compound, symmetry, case, lab value, method, remark, net moment [μB per atom]
TiMn2S4 (010) surface, "C2/m, No. 12", 8.2 Å film, -, DFT (r2SCAN), -, 1.3
Al2Fe3MnB4, "Cm, No. 8", -, "Fe0.75Mn0.25Al0.5B (alloy, Cmmm): saturation moment per atom 0.36 μB (2 K, SQUID saturation magnetization)", DFT (PBEsol), -, 0.4
Co3Rh2 (11-20) surface, "R-3m, No. 166", 10.3 Å film, -, DFT (r2SCAN), -, 1.5
HfNbMn2, Fm-3m, "(110) surface, 8.7 Å film", -, DFT (r2SCAN), -, 0.6
La2GdO3, -, "(10-10) film, about 9 Å thick (on the ordered crystal's own axes), with Lu for the outermost La", -, HSEsol, -, 1.2
Mn4NbZr (10-10) surface, "P-3m1, No. 164", 4.2 Å film, -, hybrid DFT (HSE06), -, 2.5
Cr2Pd3Pt5, Pm, -, -, DFT (LDA), not the ground state, 0.0
PrCsS2, "R-3m, No. 166", -, -, TASK, -, 0.5
FeMn2B2 (101) surface, "P4/mbm, No. 127", 5.1 Å film, -, DFT (r2SCAN), -, 1.5
Co2CeGe2, "I4/mmm, No. 139", -, -, rMS-RPBEl, -, 0.2
NiGeO3 (0001) surface, "R-3, No. 148", 18.2 Å film, -, hybrid DFT (HSE06), -, 0.4
oP10-chromium tetraboride (001) surface, -, 8.5 Å film, -, DFT (r2SCAN), -, 0.1
Zn5NiTi2 (100) surface, "I4/mmm, No. 139", 9.6 Å film, -, DFT (r2SCAN), -, 0.3
GaMnInF6, "P312, No. 149", -, -, HISS, -, 0.6
MnK2I5, "I4mm, No. 107", -, -, hybrid DFT (HSE06), -, 0.5
NpNa4O5, "I4/m, No. 87", -, -, PBEsol+SOC, -, 0.1
Nb3MoCoNiCu2, Pmm2, -, -, DFT (PBEsol), -, 0.0
GdMn2Si2, I4/mmm, -, "saturation moment per atom 0.9 μB (tetragonal ThCr2Si2-type, 5 K, vibrating sample magnetometry)", SOGGA, -, 2.1
Ni5O8 (100) surface, "C2/m, No. 12", 9.0 Å film, -, DFT (PBEsol), not the ground state, 0.3
CsInVCl6, P312, "(11-20) surface, 9.8 Å film", -, DFT (r2SCAN), not the ground state; doubtful: the cell's symmetry or starting geometry may have kept it from a lower structure, 0.3
Cu4NiCo, "P3m1, No. 156", -, -, AM05, -, 0.3
CaIr2O6, P-31m, "(11-20) surface, 7.9 Å film", -, DFT (r2SCAN), -, 0.3
NpAsS (100) surface, "P4/nmm, No. 129", 3.8 Å film, -, SOGGA, -, 1.3
Al4CuCo2Ru (100) surface, "I4/mmm, No. 139", 7.9 Å film, -, HSE03, -, 0.3